* chalcopyrite-type zinc tin phosphide: PET-OMAD-S (machine-learned potential) average κL at room temperature 36.50 W/mK, κL perpendicular to c at room temperature 36.17 W/mK, c-axis lattice thermal conductivity at room temperature 37.16 W/mK, isotropic average of the lattice thermal conductivity tensor at room temperature in the absence of isotopic disorder 41.93 W/mK [lab value: thermal conductivity = 4.2 W/(m K) (polycrystal, 300 K, flash thermal diffusivity)]
* trigonal Al3As2Sb (P3m1), under biaxial strain of +2% in the (0001) plane: PET-MAD-S 1.6 (machine-learned potential) average κL at room temperature 36.02 W/mK, κL perpendicular to c at room temperature 41.17 W/mK, c-axis lattice thermal conductivity at room temperature 25.73 W/mK, isotropic average of the lattice thermal conductivity tensor at room temperature in the absence of isotopic disorder 36.57 W/mK